Simulation summary

formula & symmetry & system & method & result & measured \\
\hline
NbSSe & R3m, no. 160 & on the lattice of MoSSe & PBE+D3(BJ) & density of states within about 0.2 eV of the Fermi level 0.851 states/eV per atom; mean Fermi velocity 2.397 10⁵ m/s; shear modulus (Hill average) 33.05 GPa; Young's modulus (Hill average) 85.25 GPa; elastic constant C11 204.6 GPa; elastic constant C12 72.23 GPa & - \\
NbRu & R-3m & - & DFT-PBEsol & density of states within about 0.2 eV of the Fermi level 1.243 states/eV per atom; mean Fermi velocity 4.317 10⁵ m/s; energy relative to the CsCl type structure 223.4 meV/atom & - \\
NbTaW2Mo4 & R-3m & - & PBE+SOC & density of states within about 0.2 eV of the Fermi level 0.468 states/eV per atom & - \\
ordered AlTe₀.₂₅Se₀.₂₅S₀.₅ & Fmm2, no. 42 & - & DFT-PBE & density of states within about 0.2 eV of the Fermi level 0.085 states/eV per atom & - \\
NbTiS₄ & P4̄m2, no. 115 & - & DFT-PBE & density of states within about 0.2 eV of the Fermi level 0.671 states/eV per atom; spin polarisation near the Fermi level 92.44 %; largest spin moment on one atom 0.552 μB & - \\
MoVP₂ & P3m1, no. 156 & - & DFT-PBE & density of states within about 0.2 eV of the Fermi level 0.557 states/eV per atom & - \\
Pt₅PdGe₃ & Amm2, no. 38 & +1.8% shear strain between [100] and [001] & revPBE & density of states within about 0.2 eV of the Fermi level 0.214 states/eV per atom & - \\
cubic perovskite SRO & - & - & DFT-PBE & density of states within about 0.2 eV of the Fermi level 0.446 states/eV per atom; spin polarisation near the Fermi level -4.41 %; largest spin moment on one atom 1.005 μB & SrRuO3 (Pnma): ordered moment = 1.4 μB (for Ru, neutron powder diffraction) \\